According to GGA-PBEsol, Ca1 Si4 Y1 in P6/mmm has an atomic volume of 19.1 Å^3/atom.

According to r²SCAN, O26 Sb1 Ta3 Zr8 in Pnc2 has an atomic volume of 10.8 Å^3/atom.

At the r2SCAN+rVV10 level, S11 Sn3 W4 in P3 shows an atomic volume of 22.6 Å^3/atom.

According to r²SCAN, Fe5 Mn1 Ti1 V1 in P4/mmm has an atomic volume of 12.4 Å^3/atom.

At the r²SCAN level, LiAlSi7As2 in C2/m shows an atomic volume of 20.9 Å^3/atom.

According to optB86b-vdW, 2H-WS2 in P63/mmc has an atomic volume of 18.1 Å^3/atom. Experimentally, it has a volume of 17.68 Å³/atom (diffraction).

At the r2SCAN+rVV10 level, Ag4 Sn1 in R-3m shows an atomic volume of 18.7 Å^3/atom.

At the r2SCAN+rVV10 level, Se3 Sn1 Zn1 in P2221 shows an atomic volume of 26.8 Å^3/atom.

At the r²SCAN level, Cu9 La3 Zn2 in Immm shows an atomic volume of 17.2 Å^3/atom.

At the r²SCAN level, F1 O1 Y1 in P21/m shows an atomic volume of 14.1 Å^3/atom. In the lab, F1 O1 Y1 (R-3m) shows a volume of 13.10 Å³/atom (diffraction).

According to r²SCAN, C3 N4 Zr8 in C2/m has an atomic volume of 13.3 Å^3/atom.

At the HSE level, LiCuH2 in P-4m2 shows an atomic volume of 8.5 Å^3/atom.

According to r2SCAN+U, Ba1 F6 Ni2 in P-31m has an atomic volume of 15.2 Å^3/atom.

At the vdW-DF3-opt2 level, CsCaInS3 in C2/c shows an atomic volume of 31.3 Å^3/atom.

At the r2SCAN+D4 level, Sc1 Zr1 in R-3m shows an atomic volume of 23.9 Å^3/atom.

According to r²SCAN, Ga1 Ge3 O4 Sc4 in P3m1 has an atomic volume of 15.2 Å^3/atom.

According to r2SCANh, Ga2 Te1 in P41212 has an atomic volume of 29.3 Å^3/atom.

According to r2SCAN+rVV10, F1 O2 Y1 in P-6m2 has an atomic volume of 14.2 Å^3/atom.

According to r²SCAN, Sr4NiCu3 in P-6m2 has an atomic volume of 30.6 Å^3/atom.

At the r²SCAN level, TlSe in I4/mmm shows an atomic volume of 27.4 Å^3/atom. As measured, TlSe (I4/mcm) has a volume of 28.02 Å³/atom (diffraction).

At the optB86b-vdW level, SOF2 in P212121 shows an atomic volume of 16.4 Å^3/atom.

According to r2SCAN+U, Cs4 Cu2 Hg1 O4 in C2/m has an atomic volume of 26.0 Å^3/atom.

According to r2SCAN+U, Cu1 Fe2 O4 Pt1 in R-3m has an atomic volume of 11.5 Å^3/atom.

At the GGA-PBEsol level, TiTa3 in R3m shows an atomic volume of 17.4 Å^3/atom.

According to r²SCAN, Sr6CaBi2F10 in Cmmm has an atomic volume of 19.7 Å^3/atom.

According to r²SCAN, Ag1 B2 Li1 S6 Sr2 in P21/c has an atomic volume of 21.9 Å^3/atom.

At the r²SCAN level, Al3 Cr3 Cu2 Mn2 Si8 in P4/mmm shows an atomic volume of 11.9 Å^3/atom.

According to r2SCAN+rVV10, Sb2 Se1 Te2 in P-3m1 has an atomic volume of 31.5 Å^3/atom. Experimentally, Sb2 Se1 Te2 (R-3m) has a volume of 30.32 Å³/atom (302 K, diffraction).

At the r²SCAN level, ordered Sr0.25Ca0.75SnO3 in Pm shows an atomic volume of 12.6 Å^3/atom.

At the r²SCAN level, Be1 Ru4 Si2 in Pnma shows an atomic volume of 12.2 Å^3/atom.

At the vdW-DF3-opt2 level, As3 Se2 in R-3m shows an atomic volume of 22.1 Å^3/atom.

According to r²SCAN, Cu3 Hf1 in Fm-3m has an atomic volume of 13.9 Å^3/atom.